{"compound": "Ba2FeNbO6", "space_group": "P4/mmm", "system": "+3% biaxial strain in the (001) plane", "method": "revTPSS", "remark": "not the ground state", "net moment [μB/atom]": 0.44}
{"compound": "Ir2NbMoO8", "space_group": "Pm", "method": "PBEsol", "remark": "doubtful: the run may have ended in a false, metastable or unconverged electronic or spin state", "net moment [μB/atom]": 0.00}
{"compound": "Li2CoMn3O8", "space_group": "R3m", "method": "vdW-DF-cx", "net moment [μB/atom]": 0.41}
{"compound": "Cu2CoSn", "space_group": "Fm-3m", "system": "at 4 GPa", "method": "LDA (VWN)", "net moment [μB/atom]": 0.16}
{"compound": "Sr2TiReO6", "space_group": "Fm-3m", "method": "WC", "net moment [μB/atom]": 0.00}
{"compound": "L12 Ni3Fe", "space_group": "Pm-3m", "system": "under 7.5 GPa", "method": "r2SCAN", "net moment [μB/atom]": 1.30, "experiment": "Ni3Fe (Cu3Au type, Pm-3m) at ambient pressure: saturation moment per atom = 1.2 μB (ordered, approximate)"}
{"compound": "GdMn2Ge2", "space_group": "I4/mmm", "method": "PBE", "net moment [μB/atom]": 2.21, "experiment": "saturation moment per atom = 0.62 μB (tetragonal ThCr2Si2-type, 5 K, vibrating sample magnetometry)"}
{"compound": "Be15Cr6Pd8", "space_group": "I-42m", "method": "PBE", "net moment [μB/atom]": 0.00}
{"compound": "Fe2CoNi2", "space_group": "R-3m", "method": "LDA", "net moment [μB/atom]": 1.44}
{"compound": "cobalt chromite", "space_group": "F-43m", "method": "SCAN", "net moment [μB/atom]": 0.86, "experiment": "CoCr2O4 (spinel, Fd-3m): saturation moment per atom = 0.0257 μB"}
{"compound": "Li3BiFe2O6", "space_group": "C2/m", "method": "PBE+U", "net moment [μB/atom]": 0.00}
{"compound": "Na3Eu3GeAs4", "space_group": "P63mc", "method": "PBE+U", "net moment [μB/atom]": 1.94}
{"compound": "VSSe", "space_group": "P-6m2", "system": "-1% (0001) biaxial strain", "method": "LDA (VWN)", "net moment [μB/atom]": 0.00}
{"compound": "NbNiCo2", "space_group": "P4/mmm", "system": "on the lattice of NbRhCo2", "method": "LDA", "net moment [μB/atom]": 0.15}
{"compound": "CdMnS2", "space_group": "Cm", "system": "-2.4% uniaxial strain along [010]", "method": "PBE", "net moment [μB/atom]": 0.00}
{"compound": "RuWO5", "space_group": "I4mm", "method": "vdW-DF-C09", "net moment [μB/atom]": 0.01}
{"compound": "RbMnHg3F9", "space_group": "P-6c2", "method": "r2SCAN", "net moment [μB/atom]": 0.00}
{"compound": "Ni3Pd", "space_group": "P-6m2", "method": "WC", "net moment [μB/atom]": 0.59, "experiment": "Ni0.75Pd0.25 (alloy, Fm-3m): saturation moment per atom = 0.59 μB"}
{"compound": "Gd2MoC2", "space_group": "Pnma", "method": "PBE+U", "net moment [μB/atom]": 2.87}
{"compound": "RuMoWTiO8", "space_group": "Pm", "method": "AM05", "net moment [μB/atom]": 0.00}
{"compound": "Cd2FeV2O8", "space_group": "Cmce", "method": "PBE+U", "net moment [μB/atom]": 0.31}
{"compound": "MnPTe3", "system": "2D sheet", "method": "PBEsol", "net moment [μB/atom]": 0.34}
{"compound": "MnVN2", "space_group": "R-3m", "method": "PBE", "net moment [μB/atom]": 0.83}
{"compound": "rhenium ditelluride", "space_group": "P-3m1", "method": "PBEsol", "net moment [μB/atom]": 0.36}